{"compound": "SnZnGe2N4", "space_group": "Cm", "method": "PBEsol", "lattice constant a [Å]": 8.969, "lattice constant b [Å]": 5.595, "lattice constant c [Å]": 5.123, "density [g/cm³]": 5.999, "mean distance to the nearest neighbour [Å]": 1.899, "β of the conventional cell [°]": 123.9}
{"compound": "BiGaO3", "space_group": "Pm-3m", "method": "PBEsol", "lattice constant a [Å]": 3.852, "density [g/cm³]": 9.488, "mean distance to the nearest neighbour [Å]": 2.086, "shortest distance from Bi to another atom [Å]": 2.724}
{"compound": "Nd3Ni6Si2", "space_group": "Im-3m", "method": "PBE", "lattice constant a [Å]": 8.930}
{"compound": "BaFe2B2O6", "space_group": "I4/mcm", "method": "PBE+U", "lattice constant a [Å]": 9.412, "lattice constant c [Å]": 7.310}
{"compound": "Li2ZnV3O8", "space_group": "P31c", "method": "PBE+U", "lattice constant a [Å]": 5.903, "lattice constant c [Å]": 9.792}
{"compound": "gold(I) bromide", "space_group": "I4_1/amd", "system": "at a pressure of 4 GPa", "method": "PBE", "lattice constant a [Å]": 6.740, "density [g/cm³]": 8.849, "change in volume [%]": -20.38, "experiment": "AuBr (I41/amd) at ambient pressure: a = 6.94, c = 9.252 Å (diffraction); AuBr (tetragonal) at ambient pressure: density 8.2 g/cm³ (298 K)"}
{"compound": "SrTiO2Se", "space_group": "Pmm2", "method": "LDA", "lattice constant a [Å]": 3.804, "lattice constant b [Å]": 4.805, "lattice constant c [Å]": 4.562, "density [g/cm³]": 4.908, "mean distance to the nearest neighbour [Å]": 2.158, "shortest distance from O to its first shell of neighbours [Å]": 1.719}
{"compound": "In2Ga2SSe3", "space_group": "P3m1", "system": "(0001) biaxial strain, ε = -1%", "method": "PBE+D3(BJ)", "lattice constant a [Å]": 3.815, "lattice constant c [Å]": 16.33, "density [g/cm³]": 5.147, "mean distance to the nearest neighbour [Å]": 2.528, "shortest distance from S to its first shell of neighbours [Å]": 2.417, "longest distance from S to its first shell of neighbours [Å]": 2.417}
{"compound": "antiperovskite Sc3InB", "system": "at a pressure of 6 GPa", "method": "r2SCAN", "lattice constant a [Å]": 4.588, "density [g/cm³]": 4.479, "mean distance to the nearest neighbour [Å]": 2.484, "shortest distance from B to its first shell of neighbours [Å]": 2.294, "longest distance from B to its first shell of neighbours [Å]": 2.294, "change in volume [%]": -6.245, "experiment": "Sc3InB (Pm-3m) at ambient pressure: a = 4.56 Å (diffraction)"}
{"compound": "HfTi2N3", "space_group": "C2/m", "system": "(001) biaxial strain, ε = -3%", "method": "PBEsol", "lattice constant a [Å]": 12.90, "lattice constant b [Å]": 2.966, "lattice constant c [Å]": 6.196, "density [g/cm³]": 9.057, "mean distance to the nearest neighbour [Å]": 2.067, "shortest distance from Ti to its first shell of neighbours [Å]": 2.013}
{"compound": "rhombohedral silver bismuth selenide", "space_group": "R-3m", "method": "PBEsol", "lattice constant a [Å]": 4.133, "lattice constant c [Å]": 19.28, "density [g/cm³]": 8.294, "mean distance to the nearest neighbour [Å]": 2.843, "shortest distance from Se to its first shell of neighbours [Å]": 2.807, "longest distance from Se to its first shell of neighbours [Å]": 2.950, "experiment": "a = 4.165, c = 19.793 Å (diffraction); AgBiSe2 (room-temperature phase, hexagonal, P-3m1): density 7.94 g/cm³ (298 K, X-ray)"}
{"compound": "ilmenite CdSnO3", "space_group": "R-3", "system": "-1.5% biaxial strain in the (0001) plane", "method": "PBEsol", "lattice constant a [Å]": 5.411, "lattice constant c [Å]": 15.25, "density [g/cm³]": 7.193, "mean distance to the nearest neighbour [Å]": 2.082, "shortest distance from O to its first shell of neighbours [Å]": 2.048, "longest distance from O to its first shell of neighbours [Å]": 2.217, "experiment": "unstrained CdSnO3 (ilmenite, R-3): a = 5.454, c = 14.968 Å; unstrained CdSnO3 (perovskite type, Pnma): density 7.615 g/cm³ (X-ray cell volume)"}
{"compound": "Sr2TiNbO6", "space_group": "P4/mmm", "method": "PBE", "lattice constant a [Å]": 4.005, "lattice constant c [Å]": 8.002, "density [g/cm³]": 5.330, "mean distance to the nearest neighbour [Å]": 2.147, "shortest distance from Ti to its first shell of neighbours [Å]": 1.989, "longest distance from Ti to its first shell of neighbours [Å]": 2.003}
{"compound": "rhodium aluminide", "space_group": "P3m1", "method": "PBE", "lattice constant a [Å]": 2.843, "lattice constant c [Å]": 8.417, "density [g/cm³]": 7.324, "mean distance to the nearest neighbour [Å]": 2.497, "shortest distance from Rh to another atom [Å]": 2.497, "experiment": "RhAl (Pm-3m): density 8.1 g/cm³ (X-ray)"}
{"compound": "Ba2TiSnO6", "space_group": "P4/mmm", "system": "at a pressure of 5 GPa", "method": "PBEsol", "lattice constant a [Å]": 4.023, "lattice constant c [Å]": 8.006, "density [g/cm³]": 6.886, "mean distance to the nearest neighbour [Å]": 2.142, "shortest distance from Ti to its first shell of neighbours [Å]": 1.923, "longest distance from Ti to its first shell of neighbours [Å]": 2.011}
{"compound": "NaIO2F2", "space_group": "Cmcm", "system": "(010) biaxial strain, ε = +1.2%", "method": "PBEsol", "lattice constant a [Å]": 7.165, "lattice constant b [Å]": 7.328, "lattice constant c [Å]": 7.254, "density [g/cm³]": 3.834, "mean distance to the nearest neighbour [Å]": 1.972, "shortest distance from Na to its first shell of neighbours [Å]": 2.334, "experiment": "NaIO2F2 (Cmcm): a = 6.929, b = 7.274, c = 7.35 Å (293 K, diffraction, on the paper's own axes)"}
{"compound": "LiVP2O7", "space_group": "P21", "method": "PBE+U", "lattice constant a [Å]": 4.899, "lattice constant b [Å]": 8.303, "lattice constant c [Å]": 7.044, "β of the conventional cell [°]": 108.3}
{"compound": "SnGeO4", "space_group": "Pmn2_1", "system": "+1% axial strain in the [100] direction", "method": "PBE", "lattice constant a [Å]": 3.113, "lattice constant b [Å]": 9.299, "lattice constant c [Å]": 4.614, "density [g/cm³]": 6.348, "mean distance to the nearest neighbour [Å]": 1.963, "shortest distance from Sn to its first shell of neighbours [Å]": 2.044}
{"compound": "PtCu4Al2", "space_group": "R3m", "method": "PBEsol", "lattice constant a [Å]": 2.704, "lattice constant c [Å]": 43.65, "density [g/cm³]": 9.071, "mean distance to the nearest neighbour [Å]": 2.536, "shortest distance from Pt to its first shell of neighbours [Å]": 2.638, "longest distance from Pt to its first shell of neighbours [Å]": 2.704}
{"compound": "SnPtS2Se2", "space_group": "P3m1", "method": "PBE+D3(BJ)", "lattice constant a [Å]": 3.696, "lattice constant c [Å]": 22.19, "density [g/cm³]": 6.777, "mean distance to the nearest neighbour [Å]": 2.541}
{"compound": "TiMoSi2", "space_group": "Pmc21", "system": "+2.25% biaxial strain in the (100) plane", "method": "PBE", "lattice constant a [Å]": 3.784, "lattice constant b [Å]": 4.989, "lattice constant c [Å]": 6.243, "density [g/cm³]": 5.636, "mean distance to the nearest neighbour [Å]": 2.502, "shortest distance from Ti to its first shell of neighbours [Å]": 2.573}
{"compound": "MgPbS2", "space_group": "Pmmn", "system": "-2% uniaxial strain along [100]", "method": "PBEsol", "lattice constant a [Å]": 3.763, "lattice constant b [Å]": 5.701, "lattice constant c [Å]": 8.034, "density [g/cm³]": 5.696, "mean distance to the nearest neighbour [Å]": 2.640, "shortest distance from S to its first shell of neighbours [Å]": 2.571}
{"compound": "MgZn2Te3", "space_group": "P3m1", "system": "at a pressure of 2 GPa", "method": "PBE", "lattice constant a [Å]": 4.371, "lattice constant c [Å]": 10.79, "density [g/cm³]": 5.005, "mean distance to the nearest neighbour [Å]": 2.659, "mean distance from the Te site to its 4 nearest neighbours [Å]": 2.684}
{"compound": "Eu2Rh5Si4", "space_group": "Fmmm", "method": "PBE+U", "lattice constant a [Å]": 5.730, "lattice constant b [Å]": 10.03, "lattice constant c [Å]": 13.72}
{"compound": "manganese arsenide", "space_group": "Pnma", "method": "PBEsol", "lattice constant a [Å]": 5.409, "lattice constant b [Å]": 3.374, "lattice constant c [Å]": 5.970, "density [g/cm³]": 7.915, "mean distance to the nearest neighbour [Å]": 2.335, "shortest distance from Mn to another atom [Å]": 2.335, "experiment": "MnAs (P63/mmc): density 6.17 g/cm³ (powder, 293 K)"}
{"compound": "α-quartz SiO2", "space_group": "P3221", "system": "-0.75% biaxial strain in the (11-20) plane", "method": "PBEsol", "lattice constant a [Å]": 4.917, "lattice constant c [Å]": 5.394, "density [g/cm³]": 2.639, "mean distance to the nearest neighbour [Å]": 1.616, "shortest distance from Si to its first shell of neighbours [Å]": 1.616, "longest distance from Si to its first shell of neighbours [Å]": 1.620, "experiment": "unstrained SiO2 (quartz, P3121): a = 4.9, c = 5.4 Å (single crystal); unstrained SiO2 (α-quartz, P3221): density 2.648 g/cm³ (calculated from cell)"}
{"compound": "MnFe2", "space_group": "Cmme", "system": "(100) biaxial strain, ε = +2.4%", "method": "PBEsol", "lattice constant a [Å]": 2.701, "lattice constant b [Å]": 4.015, "lattice constant c [Å]": 12.15, "density [g/cm³]": 8.399, "mean distance to the nearest neighbour [Å]": 2.406, "shortest distance from Fe to its first shell of neighbours [Å]": 2.419}
{"compound": "Ge2Si3C3Sn2", "space_group": "R3m", "system": "(0001) biaxial strain, ε = +2.4%", "method": "PBE", "lattice constant a [Å]": 3.714, "lattice constant c [Å]": 44.89, "density [g/cm³]": 4.672, "mean distance to the nearest neighbour [Å]": 2.124, "shortest distance from Ge to its first shell of neighbours [Å]": 2.344, "longest distance from Ge to its first shell of neighbours [Å]": 2.399}
{"compound": "Dy3NiGaS7", "space_group": "P63", "method": "PBE", "lattice constant a [Å]": 9.558, "lattice constant c [Å]": 6.173, "experiment": "a = 9.523, c = 6.078 Å (powder XRD)"}
{"compound": "WO3", "space_group": "P4/nmm", "system": "+1.5% biaxial strain in the (001) plane", "method": "PBEsol", "lattice constant a [Å]": 5.418, "lattice constant c [Å]": 3.871, "density [g/cm³]": 6.777, "mean distance to the nearest neighbour [Å]": 1.855, "shortest distance from O to its first shell of neighbours [Å]": 1.786, "longest distance from O to its first shell of neighbours [Å]": 1.924, "experiment": "unstrained WO3 (P21/c): density 7.16 g/cm³; unstrained WO3 (P4/nmm): a = 5.303, c = 3.935 Å (diffraction)"}
{"compound": "Fe5Co4Pd", "space_group": "P4/mmm", "system": "(001) biaxial strain, ε = +2%", "method": "PBE", "lattice constant a [Å]": 2.853, "lattice constant c [Å]": 14.88, "density [g/cm³]": 8.518, "mean distance to the nearest neighbour [Å]": 2.486, "shortest distance from Pd to its first shell of neighbours [Å]": 2.684, "longest distance from Pd to its first shell of neighbours [Å]": 2.853}
{"compound": "ScBiFe2O6", "space_group": "R3", "system": "ISPIN = 1", "method": "PBE", "lattice constant a [Å]": 5.299, "lattice constant c [Å]": 13.27, "density [g/cm³]": 7.128, "mean distance to the nearest neighbour [Å]": 1.992}